Calculated properties

[PBEsol] Cu2FeAlO4 (P-3m1), +3% biaxial strain in the (10-10) plane: V/N = 10 A^3/atom
[HSE06] K₂NaHfOF₅ (I4mm): V/N = 16 A^3/atom
[LDA] UCo₂Ge₂ (I4/mmm), +0.8% isotropic strain within the (001) plane (remark: doubtful: the cell isn't fully relaxed): V/N = 15 A^3/atom [experiment: unstrained UCo2Ge2 (I4/mmm): volume 15.81 Å³/atom (diffraction)]
[SevenNet-l3i5 (machine-learned potential)] FeSbO4 (I41/a), at 6 GPa: V/N = 10 A^3/atom
[PET-MAD-S 1.6 (machine-learned potential)] Ru₉Pt (P6̄m2), P = 5 GPa: V/N = 13 A^3/atom
[WC] In₂Al₄As₅P (P3m1): V/N = 24 A^3/atom
[PET-OMat-S (machine-learned potential)] Co₄CP (Fddd): V/N = 10 A^3/atom
[PET-OMAD-S (machine-learned potential)] Zr2Ta2Ge3 (C2/m): V/N = 18 A^3/atom